Computed values

Calculations on AuCo3 (space group Pm-3m) (uniaxial strain ε = +1.5% along [111]) with EAM (force field) yield an energy relative to the unstrained cell of 1.828 meV/atom and a uniaxial stress, positive in tension of 3.104 GPa.

Calculations on AlO6Sc3 (space group Cm) with DFT (PBEsol) yield an energy of formation of -3.4 eV per atom.

Calculations on ordered ReS0.5Te1.5 (space group P3m1) with optB88-vdW yield a calculated band gap of 0.0 eV.

With DFT (PBEsol), we obtain for AuC2N2Na (space group R-3) (biaxial ε∥ = +1%, (0001) plane) a calculated band gap of 1.3 eV.

With BLYP, we obtain for O4RbTc (space group I41/a) (external pressure of 3 GPa) a calculated band gap of 3.4 eV.

Calculations on ordered GaSb0.25As0.5P0.25 (space group P-42m) with DFT (r2SCAN) yield a calculated band gap of 0.5 eV.

Calculations on a freestanding sheet of Sc2Te3 with hybrid DFT (HSE06) yield an electron affinity of 4.4 eV.

Calculations on ordered PbSe0.25Te0.75 (space group R-3m) (biaxial ε∥ = +2.4%, (0001) plane) with DFT-LDA yield a strain normal to the (0001) plane of -2.689 %.

Calculations on Zn2SSe (space group P3m1) (at 2 GPa) with hybrid DFT (HSE06) yield a calculated smallest direct gap of 2.581 eV.

Calculations on CoFe2Ni2Pt3 (space group Pmm2) with DFT (PBE) yield a longest distance from Fe to its first shell of neighbours of 2.727 Å.

Calculations on AgCrSnS4 (space group P2/m) with DFT (PBEsol) yield a largest spin moment on one atom of 2.772 μB.

Calculations on BN (space group Fmm2) (uniaxial strain ε = -2% along [001]) with GFN1-xTB (tight binding) yield an energy relative to the unstrained cell of 9.123 meV/atom and a uniaxial stress, positive in tension of -15.83 GPa.

Calculations on CdB2HfO6 (space group R-3) (+2.4% biaxial strain in the (0001) plane, other dimensions held) with HSE06@PBE yield a calculated smallest direct gap of 5.758 eV.

With DFT (r2SCAN), we obtain for Mn4Ni3O12Zn (space group R-3) a calculated gap between filled and empty bands at the mesh's k-points, which can be wider than the band gap (0 if under 0.1 eV) of 0.19 eV.

Calculations on CSc (space group Fm-3m) (constrained to the NbC lattice) with PET-MAD-S 1.6 (machine-learned potential) yield a bulk modulus of 226 GPa.

Calculations on 3C-CSi with MACE-MPA-0 (machine-learned potential) (remark: without LO-TO splitting) yield a top optical phonon of 745 cm⁻¹. When it is measured, the highest zone-centre phonon is 797.5 cm⁻¹ (3C (zinc blende), 292 K, FTIR reflectance).

Calculations on BN4Sc3 (space group Pm) with DFT (PBEsol) yield a density of 3.506 g/cm³, a mean distance to the nearest neighbour of 1.832 Å, a lattice constant a of 4.549 Å, a lattice constant b of 3.629 Å, a lattice constant c of 11.57 Å and a β of the conventional cell of 91.51 °.

With SevenNet-l3i5 (machine-learned potential), we obtain for CuPt-ordered GaP0.5As0.5 a lowest optical phonon at the zone centre (negative if imaginary) of 74.04 cm⁻¹.

Calculations on ordered PbS0.5Se0.25Te0.25 (space group Pm) with optB88-vdW yield a volume of 32 Å³ per atom.

Calculations on CaI6Pb2 (space group P3m1) (+1.5% (0001) biaxial strain, out-of-plane dimension fixed) with PBE+D3(BJ) yield a calculated band gap of 2.3 eV.

With DFT (PBEsol), we obtain for CoFeMnSn (space group F-43m) (under uniaxial strain of -2.25% in the [110] direction, other dimensions fixed) a net moment of 1.0 μB per atom. As measured, unstrained CoFeMnSn (F-43m) has a saturation moment per atom of 1.025 μB (5 K, SQUID-VSM magnetometry).

With DFT (PBE), we obtain for Fe3S4 (space group Fd-3m) a calculated band gap of 0.0 eV.

With DFT (PBE), we obtain for a freestanding sheet of MoNbSe2Te2 (isotropic in-plane strain of -3%) a density of states within about 0.2 eV of the Fermi level of 0.466 states/eV per atom, an energy relative to the unstrained cell of 15.23 meV/atom and a mean in-plane stress, positive in tension of -2.421 N/m.

With DFT (PBE), we obtain for O3W (space group P-421m) (biaxial ε∥ = +0.75%, (001) plane) a lattice constant a of 7.692 Å, a lattice constant c of 3.889 Å, a density of 6.692 g/cm³, a mean distance to the nearest neighbour of 1.797 Å, a shortest distance from W to its first shell of neighbours of 1.786 Å and a longest distance from W to its first shell of neighbours of 2.120 Å. Experiment gives unstrained O3W (P21/c) a density of 7.16 g/cm³ (specific gravity).

With DFT (PBE), we obtain for SnGeO4 (space group Cmmm) a bulk modulus of 188 GPa.

With DFT (PBE), we obtain for Hf2S3Se (space group P3m1) a calculated smallest direct gap of 1.343 eV.

Calculations on Ga3PSb2 (space group Imm2) (on the lattice of Ga3PAs2) with revPBE yield a calculated smallest direct gap of 0.603 eV.

With MEAM (force field), we obtain for CoFeMnNi5 (space group Pmm2) (biaxial ε∥ = +1.2%, (001) plane) a volume of 11 Å³ per atom.

Calculations on ordered CdSe0.5S0.5 (space group P-4m2) with DFT (PBE) yield a lowest optical phonon at the zone centre (negative if imaginary) of 48.24 cm⁻¹.

With r²SCAN+rVV10, we obtain for MgS2Sn (space group P4/nmm) a calculated band gap of 0.7 eV.

Calculations on HfO4Pb (space group Cmmm) with MACE-MPA-0 (machine-learned potential) yield a volume of 14 Å³ per atom.

Calculations on Al2O5Sn (space group Cmcm) (biaxial ε∥ = +0.8%, (001) plane) with MACE-MPA-0 (machine-learned potential) yield an energy relative to the unstrained cell of 1.261 meV/atom and a mean in-plane stress, positive in tension of 2.215 GPa.